Crystal & Symmetry & System & Functional & V/N [Å3/atom] & experiment \\
\hline
In8HfSiO16 & P-1 & at 6 GPa & CHGNet 0.3.0+D3(BJ) (machine-learned potential) & 13 & - \\
AuAg2CuIn12 & Pmm2 & - & r²SCAN & 24 & - \\
Nb2WMoSe8 & Pmm2 & -2.25% uniaxial strain along [001] & r2SCAN+D3(BJ) & 21 & - \\
ZrTiSiGe & #6 & - & PBEsol & 17 & - \\
Si & C2/m & - & PBE & 21 & Si (Fd-3m): volume 20.02 Å³/atom (diffraction) \\
Fe₂PtNi & #47 & - & PBE & 13 & - \\
MoW₂N₃ & #190 & - & PET-MAD-S 1.6 (machine-learned potential) & 10 & - \\
wurtzite cadmium(II) telluride & #186 & - & PBEsol+D3(BJ) & 33 & CdTe (F-43m): volume 34.01 Å³/atom (diffraction) \\
Y₃GaN₄ & #166 & - & r²SCAN & 13 & - \\
La₂ScAlO₆ & #148 & - & CHGNet 0.3.0 (machine-learned potential) & 12 & - \\
ZrHg₃ & #221 & - & r2SCAN+rVV10 & 21 & volume 20.79 Å³/atom (diffraction) \\
InGaAl₂P₄ & #8 & - & PBEsol & 21 & - \\
SrSnTi₂O₆ & #123 & - & PBEsol & 12 & - \\
Zn2InGaO5 & P63/mmc & +3% biaxial strain in the (0001) plane & PBEsol & 12 & - \\
ordered InP₀.₂As₀.₈ & #82 & +1% (001) biaxial strain & PBEsol & 28 & - \\
Ge₂SbBiTe₅ & #156 & - & rev-vdW-DF2 & 31 & - \\
Cu₂GaAlO₄ & #10 & pressurized to 7.5 GPa & PBE+D3 & 10 & - \\
barium dihydride & #225 & - & SevenNet-l3i5+D3(BJ) (machine-learned potential) & 21 & BaH2 (Pnma): volume 18.54 Å³/atom (diffraction) \\
ordered SnSe₀.₅Te₀.₅ & #166 & - & PET-OMat-S (machine-learned potential) & 30 & - \\
Cu2O & Pn-3m & - & AM05 & 13 & volume 12.96 Å³/atom (diffraction) \\
NbMoCN & #156 & - & PBE & 11 & - \\
Fe₄Co₃ & #166 & pressurized to 2.5 GPa & MACE-MPA-0 (machine-learned potential) & 12 & - \\
LaCaAlTiO6 & F-43m & - & SevenNet-0 (machine-learned potential) & 11 & - \\
Li₂NbBiO₆ & #146 & +1% (0001) biaxial strain & CHGNet 0.3.0 (machine-learned potential) & 13 & - \\